With r²SCAN, we obtain for AlB4P5 [R3m] an average volume per atom of 13.2 Å^3/atom.
With LDA, we obtain for MoRh3Zn2 [P4/mmm] an average volume per atom of 13.3 Å^3/atom.
With PBEsol, we obtain for ordered Hg0.25Zn0.75S0.75Te0.25 [#160] (uniaxial strain ε = -1.6% along [1-100]) an average volume per atom of 22.3 Å^3/atom.
With PET-OMat-S (machine-learned potential), we obtain for Rb3AuC4N4 [R3c] an average volume per atom of 23.2 Å^3/atom.
Calculations on ordered Cs2AgTa0.5Nb0.5Se4 [#22] with HSE06 yield an average volume per atom of 37.1 Å^3/atom.
With PET-OMat-S (machine-learned potential), we obtain for PbGe5Si2 [P3m1] an average volume per atom of 25.0 Å^3/atom.
Calculations on MgAg2Cu [I4/mmm] with r²SCAN yield an average volume per atom of 16.0 Å^3/atom.
With LDA, we obtain for NaAlPH [#186] an average volume per atom of 16.6 Å^3/atom.
Calculations on InAl3AsSb3 [Cm] (+1% biaxial strain in the (001) plane) with PBEsol yield an average volume per atom of 29.0 Å^3/atom.
Calculations on ordered PtIn0.5Ga0.5 [#123] with HSE06 yield an average volume per atom of 16.2 Å^3/atom.
With r2SCAN+D3(BJ)-ATM, we obtain for InB3P2Sb2 [#156] an average volume per atom of 17.9 Å^3/atom.
Calculations on Lu2O2Te [#164] (-0.5% isotropic strain within the (10-10) plane) with PET-OMat-S (machine-learned potential) yield an average volume per atom of 17.7 Å^3/atom.
Calculations on SiSeS [I212121] with PBEsol+D3 yield an average volume per atom of 22.7 Å^3/atom.
With MS-B86bl, we obtain for Nb7Mo [P4/mmm] an average volume per atom of 17.5 Å^3/atom.
Calculations on Ca2MnN2 [#12] with HSE06 (remark: not the ground state; doubtful) yield an average volume per atom of 15.5 Å^3/atom.
With AM05, we obtain for KTl2NbSe4 [#121] an average volume per atom of 31.4 Å^3/atom.
With HISS+SOC, we obtain for In4NSbPAs [#8] (uniaxial strain ε = -0.75% along [010]) an average volume per atom of 24.6 Å^3/atom.
Calculations on In2AlN3 [P3m1] (at 10 GPa) with B1WC yield an average volume per atom of 12.8 Å^3/atom.
Calculations on ZrVSb [#139] with PET-OMat-S (machine-learned potential) yield an average volume per atom of 19.5 Å^3/atom.
With MACE-MPA-0 (machine-learned potential), we obtain for Hf2ZrNb6Mo3 [#65] an average volume per atom of 18.4 Å^3/atom.
With PBEsol, we obtain for Mg2ZnO3 [#187] (-1% isotropic strain within the (0001) plane) an average volume per atom of 11.0 Å^3/atom.
With MACE-MPA-0 (machine-learned potential), we obtain for h-MgO [#194] an average volume per atom of 11.2 Å^3/atom. Measurements on MgO (Fm-3m) find a volume of 9.34 Å³/atom (300 K, diffraction).
Calculations on VWS3Se [#156] with HSE06+D3(BJ) yield an average volume per atom of 17.1 Å^3/atom.
Calculations on CdSnO3 [R3c] with PBEsol yield an average volume per atom of 12.4 Å^3/atom.
Calculations on Mo3AlNi2 [#156] with PET-OMat-S (machine-learned potential) yield an average volume per atom of 14.2 Å^3/atom.
Calculations on Hf2CN4 [#164] with r²SCAN yield an average volume per atom of 12.2 Å^3/atom.
Calculations on ScVO4 [#13] with PBEsol yield an average volume per atom of 10.0 Å^3/atom. Measurements on ScVO4 (I41/amd) find a volume of 11.72 Å³/atom (diffraction).
With HSE06, we obtain for BaLuAgSe3 [#63] an average volume per atom of 26.7 Å^3/atom.
Calculations on NaCN phase III with LDA yield an average volume per atom of 14.3 Å^3/atom.
With SevenNet-0 (machine-learned potential), we obtain for ordered Mn2FeSi2.5Ge0.5 [#44] an average volume per atom of 13.9 Å^3/atom.
Calculations on Cs4Bi3SbN4 [#8] with HSE06 (remark: doubtful: it relaxed to a cell whose proportions differ from the given one's by over 8%) yield an average volume per atom of 42.3 Å^3/atom.
With AM05, we obtain for Pt5InAs [#123] an average volume per atom of 16.1 Å^3/atom.